Simulation summary

Be2NbScSi2 in P-3m1, pressurized to 4 GPa; DFT-PBE; electronic DOS in a window of about ±0.2 eV centered on the Fermi energy 0.180 states/eV per atom
AgNaBeF4 in P6_3; vdW-DF-cx; calculated bandgap energy 2.61 eV
Sn2SbNbO6 in Pmm2; MACE-MPA-0 (machine-learned potential); volume 16.9 Å³ per atom
hexagonal gadolinium indate; PBE+U; lattice parameter a 6.431 Å; c-axis lattice parameter 12.45 Å; vs experiment: a = 6.33, c = 12.334 Å (273 K, diffraction)